* Cs4NiGe2O7 (P-1): PBE+U lattice constant a 6.754 Å, lattice constant b 7.667 Å, lattice constant c 7.767 Å
* tetragonal TlS (#140), at a pressure of 4 GPa: r2SCAN lattice constant a 7.545 Å, lattice constant c 6.759 Å, density 8.162 g/cm³, mean distance to the nearest neighbour 2.726 Å, shortest distance from Tl to its first shell of neighbours 2.553 Å, longest distance from Tl to its first shell of neighbours 3.379 Å; vs expt.: TlS (I4/mcm) at ambient pressure: a = 7.79, c = 6.79 Å (powder X-ray diffraction at room temperature); TlS (tetragonal, I4/mcm) at ambient pressure: density 7.62 g/cm³
* PbSnSeTe (#123): PBEsol lattice constant a 4.406 Å, lattice constant c 6.199 Å, density 7.346 g/cm³, mean distance to the nearest neighbour 3.100 Å, shortest distance from Sn to its first shell of neighbours 3.100 Å, longest distance from Sn to its first shell of neighbours 3.116 Å
* VCoB₃ (#63): PBE lattice constant a 3.009 Å, lattice constant b 17.48 Å, lattice constant c 2.978 Å; vs expt.: a = 3.04, b = 17.55, c = 2.98 Å (diffraction, on the paper's own axes)
* HfZrTiSe₆ (#156): rev-vdW-DF2 lattice constant a 3.681 Å, lattice constant c 18.23 Å, density 6.144 g/cm³, mean distance to the nearest neighbour 2.645 Å
* IrAuAg₂ (#25): PBE lattice constant a 2.834 Å, lattice constant b 4.806 Å, lattice constant c 4.944 Å, density 14.91 g/cm³, mean distance to the nearest neighbour 2.814 Å
* Al₂InGaO₆ (#146): PBE lattice constant a 5.069 Å, lattice constant c 13.49 Å, density 5.549 g/cm³, mean distance to the nearest neighbour 1.926 Å, shortest distance from Al to its first shell of neighbours 1.888 Å, longest distance from Al to its first shell of neighbours 2.011 Å
* FeB-type HfSi, +1% isotropic strain within the (001) plane: PBEsol lattice constant a 6.907 Å, lattice constant b 3.804 Å, lattice constant c 5.184 Å, density 10.07 g/cm³, mean distance to the nearest neighbour 2.579 Å, shortest distance from Si to its first shell of neighbours 2.471 Å; vs expt.: HfSi (Pnma): a = 6.889, b = 3.772, c = 5.223 Å (diffraction, on the paper's own axes); unstrained HfSi (FeB type, Pnma): density 10.27 g/cm³
* CuGaSe₂ (#123), -1.5% uniaxial deformation along [001]: PBEsol lattice constant a 3.716 Å, lattice constant c 5.088 Å, density 6.884 g/cm³, mean distance to the nearest neighbour 2.544 Å, shortest distance from Cu to its first shell of neighbours 2.544 Å, longest distance from Cu to its first shell of neighbours 2.627 Å; vs expt.: unstrained CuGaSe2 (chalcopyrite, I-42d): density 5.56 g/cm³
* Ti₆CN₅ (#12), +2% isotropic strain within the (100) plane: r2SCAN lattice constant a 5.172 Å, lattice constant b 9.206 Å, lattice constant c 5.317 Å, density 5.158 g/cm³, mean distance to the nearest neighbour 2.120 Å, shortest distance from N to its first shell of neighbours 2.134 Å
* NaLi₂V₆O₁₂ (#147): PBE+U lattice constant a 9.255 Å, lattice constant c 2.889 Å
* Sr₃Hf₂SnO₉ (#164): PBEsol lattice constant a 5.775 Å, lattice constant c 7.073 Å, density 7.173 g/cm³, mean distance to the nearest neighbour 2.210 Å, shortest distance from Hf to its first shell of neighbours 2.041 Å, longest distance from Hf to its first shell of neighbours 2.045 Å